Computed values

We ran GGA-PBE on LaYCuO4 (space group Aem2) (-1.2% biaxial strain in the (010) plane) and found that its computed VBM–CBM gap is 0.00 eV.
We ran PBE+D3(BJ) on NaI (sodium iodide) (space group Cmmm) and found that its computed VBM–CBM gap is 2.47 eV. Experimentally, NaI (Fm-3m) has a band gap of 5.9 eV (at an uncertain temperature).
When In2AlGaS6 (space group R3) is calculated with HSE06@PBE, the computed VBM–CBM gap is 1.89 eV.
When SrMn2As2 (space group P-3m1) (no spin) is calculated with HSE, the computed VBM–CBM gap is 0.00 eV.
We ran HSE06@PBE on Li2HOCl (space group Pnma) (-1.2% biaxial strain in the (001) plane) and found that its computed VBM–CBM gap is 6.98 eV.
We ran mBJ on GaAl3Sb4 (space group R3m) (+1.5% biaxial strain in the (0001) plane) and found that its computed VBM–CBM gap is 0.79 eV.
When SnGeSe2 (space group Pmc21) is calculated with DFT-LDA, the computed VBM–CBM gap is 0.53 eV.
When CsPbClI2 (space group Pmmm) is calculated with GGA-PBE, the computed VBM–CBM gap is 2.37 eV.
When HgCd5Se2Te4 (space group P3m1) is calculated with HSE, the computed VBM–CBM gap is 0.66 eV.
When HfZr3N4 (space group P-3m1) (at 12 GPa) is calculated with GGA-PBEsol, the computed VBM–CBM gap is 0.00 eV.
We ran r²SCAN on In3Au2AlSb6 (space group C222) (on the lattice of In3Ga2AlSb6) and found that its computed VBM–CBM gap is 0.00 eV.
When Ge2Si (space group Imm2) is calculated with HSE, the computed VBM–CBM gap is 1.09 eV.
When cotunnite-type ZrO2 (space group Pnma) is calculated with GGA-PBEsol, the computed VBM–CBM gap is 2.83 eV. As measured, ZrO2 (P21/c) has a band gap of 5.5 eV.
We ran GGA-PBE on L12 LuGa3 (+4.5% uniaxial strain along [111]) and found that its computed VBM–CBM gap is 0.00 eV. Measurements on unstrained LuGa3 (Pm-3m) find a band gap of 0 eV (a metal, no gap).
When BaZnAsF (space group P4/nmm) (-2.4% uniaxial strain along [100]) is calculated with r²SCAN, the computed VBM–CBM gap is 0.58 eV.
When CsMnBi (space group P4/nmm) is calculated with DFT-LDA, the computed VBM–CBM gap is 0.48 eV.
We ran HSE06@PBE on CuPt-ordered GaAlAs2 (space group R3m) (+3% uniaxial strain along [1-100], other dimensions held) and found that its computed VBM–CBM gap is 0.99 eV.
We ran HSE06@PBE on Mg3Zn3Al4N8 (space group C2) (+3% uniaxial strain along [010], other dimensions held) and found that its computed VBM–CBM gap is 2.93 eV.
When Ag4CuNiSn2 (space group Pm) (+0.8% biaxial strain in the (100) plane) is calculated with GGA-PBE, the computed VBM–CBM gap is 0.00 eV.
We ran TPSS on zinc-blende gallium(III) antimonide (space group F-43m) and found that its computed VBM–CBM gap is 0.00 eV. When it is measured, the band gap is 0.7 eV (cubic, 300 K).
We ran PBE0@PBE on Si2GeO6 (space group C2) (-0.75% uniaxial strain along [100]) and found that its computed VBM–CBM gap is 7.29 eV.
When CdZrO3 (space group R3c) (+1.5% uniaxial strain along [1-100]) is calculated with GGA-PBEsol, the computed VBM–CBM gap is 2.52 eV.
We ran GGA-PBE on GePb5 (space group P3m1) and found that its computed VBM–CBM gap is 0.00 eV.
When InGa3Se2S2 (space group P3m1) is calculated with HSE06@PBE, the computed VBM–CBM gap is 1.70 eV.